Computed values

crystal	symmetry	method	remark	result	measured
VK2Cl6	No. 139	r²SCAN+U	the magnetic order is undecided	magnetic moment 0.1 Bohr magnetons per atom	-
La2NiTiO6	P21/m	GGA-PBE	-	largest local moment 1.46 μ_B; saturation magnetization 0.00 T; E(lowest non-FM order) − E(FM) -79 meV per magnetic atom	La2NiTiO6 (P21/c): ordered moment = 2.05 μB (for Ni, 1.5 K, neutron powder diffraction)
PtSrSi2As	No. 107	r²SCAN	-	formation energy per atom -0.7 eV/atom	-
SrIBr (strontium bromide iodide)	No. 14	HSE	-	theoretical min. direct gap 4.94 eV	SrIBr (Pnma): optical gap = 5.7 eV (78 K)
Fe2LuCP	No. 63	r²SCAN	-	density 8.92 g/cc; atomisation energy per atom 5.53 eV/atom; DOS at the Fermi level 0.456 per eV per atom	-
Ir16Mn10P3	No. 65	r²SCAN	-	average volume per atom 14 Å3/atom	-
FeO2H (ferric oxyhydroxide)	No. 58	GGA-PBE	-	magnetic moment 0.0 Bohr magnetons per atom	-
Fe5O12P2	No. 2	r²SCAN+U	-	density 4.29 g/cc	-
CrRbCl3	No. 140	constrained RPA (on PBEsol's bands without spin)	-	Hubbard parameter U of the frontier d bands in the constrained random-phase approximation 4.6 eV; on-site exchange interaction J of the frontier d bands in the constrained random-phase approximation 0.45 eV; correlation strength U/W of the frontier d bands from constrained RPA 1.68; ratio of the intersite electron-transfer energy cost to the hopping-induced orbital broadening 1.60	-
ScZrTe2	P63/mmc	HSE	-	theoretical VBM–CBM gap 0.0 eV	-
AuKO	No. 74	HSE	-	magnetic moment 0.0 Bohr magnetons per atom	-
Mn3Se2S	No. 189	r²SCAN+rVV10	-	maximum altermagnetic spin splitting 1.01 eV; average altermagnetic spin splitting 0.206 eV; E(lowest non-altermagnetic order) − E(lowest altermagnetic order) 34.0 meV per magnetic atom	-
In2AgPSe2	No. 119	HSE	-	theoretical VBM–CBM gap 0.8 eV	-
MoNiRbCl6	No. 17	r²SCAN+U+rVV10	-	average volume per atom 28 Å3/atom	-
Re4V3Si	No. 229	r²SCAN	-	magnetic moment 0.0 Bohr magnetons per atom	-
PdFeKF6	No. 62	r²SCAN+U	-	average volume per atom 15 Å3/atom	-
Mn2Th	No. 227	r²SCAN	-	noncollinear (NCL) energy gain ΔE vs. the lowest collinear (CL) state 0.0 meV per magnetic atom; energy lowering due to spin noncollinearity with the structure frozen 0.0 meV per magnetic atom; E(lowest coplanar or collinear) − E(noncoplanar) 0.0 meV per magnetic atom; energy gain of the lowest magnetic state found (collinear or noncollinear) over the trial's own order 0.0 meV per magnetic atom; net moment per magnetic atom from an unconstrained noncollinear calculation 0.00 μ_B; net magnetization μ₀M with unconstrained spin directions 0.00 T	-
ordered Sn0.2Ge0.8Te	No. 11	r²SCAN+rVV10	-	magnetic moment 0.0 Bohr magnetons per atom	-
Cs2ThI4Cl2	I4/mmm	r²SCAN+rVV10	-	density 4.62 g/cc; energy relative to the most stable decomposition products 11 meV per atom; atomisation energy per atom 3.76 eV/atom	-
BaSrTi2O6 (BST50)	No. 20	r²SCAN	-	formation energy per atom -3.4 eV/atom	-
Cd2Pd2Eu	No. 139	r²SCAN	-	largest local moment 6.81 μ_B; saturation magnetization 0.74 T; absolute spin polarisation at the Fermi level 37 %; E(lowest non-FM order) − E(FM) 4 meV per magnetic atom	-
Fe3O5	No. 2	r²SCAN+U	-	density 5.10 g/cc; DOS at the Fermi level 0.053 per eV per atom	-
Mg3BaTe4	No. 40	r²SCAN+rVV10	-	magnetic moment 0.0 Bohr magnetons per atom	-
CrMoC2	No. 187	GGA-PBE	-	formation energy per atom 0.0 eV/atom	-